DFT results

HSE06 run on AlIn4As2Sb3 (010) surface (space group Cm), 4.5 Å film finished: theoretical band gap = 1.95 eV
PBE run on ScYN2 (space group C2/m) finished: volume = 13.2 Å³/atom
PBE run on Zr2HfGeO8 (space group Pm), Zr-site Ga (site 1 of 2), 1 in 4 finished: theoretical widest gap near the Fermi level = 3.985 eV, theoretical gap between filled and empty levels = 0.052 eV
r2SCAN run on pentalithium aluminate (010) surface (space group Pmmn), 9.6 Å film finished: theoretical band gap = 3.68 eV
r2SCAN run on Ge3Si3N8 (space group Pm), neutral vacancy on the Si sublattice (site 3 of 3), 28-atom cell (remark: doubtful) finished: largest spin moment on one atom = 0.676 μB
HSE06 run on Ga2AlAs3 (space group P3m1), neutral Ga-on-As antisite (next to 1 Al and 3 Ga), under +3% of biaxial strain in the (0001) plane ({111} on the underlying cubic axes), 24-atom cell (remark: doubtful: the moment doesn't fit the electron count, so bands are partly filled on this k-mesh) finished: theoretical widest gap near the Fermi level = 0.234 eV, theoretical gap between filled and empty levels = 0.000 eV, net spin moment of the cell = 0.998 μB, largest spin moment on one atom = 0.156 μB
PBEsol run on Sn2GeSeTe2 (space group P3m1) finished: formation energy = -0.26 eV/atom
r2SCAN run on Ti3GaBe2 (10-10) surface (space group P-3m1), 7.3 Å film (remark: doubtful: it includes the strain energy of another functional's geometry) finished: surface energy = 2.19 J/m2
vdW-DF-cx run on GeSb2SeTe3 (space group R3m) finished: lowest optical phonon at the zone centre (negative if imaginary) = 39.99 cm⁻¹
PW91 run on GeSc2SeTe3 (100) surface (space group Imm2), 8.6 Å film finished: electron affinity = 4.17 eV
revPBE+D3 run on γ-Si3N4 (space group Fd-3m) finished: theoretical band gap = 3.37 eV [expt.: band gap 4.8 eV (cubic spinel, powder, soft X-ray absorption and emission spectroscopy)]
PBE run on Si5Ge7N16 (space group P1) finished: theoretical widest gap near the Fermi level = 3.030 eV, theoretical gap between filled and empty levels = 3.030 eV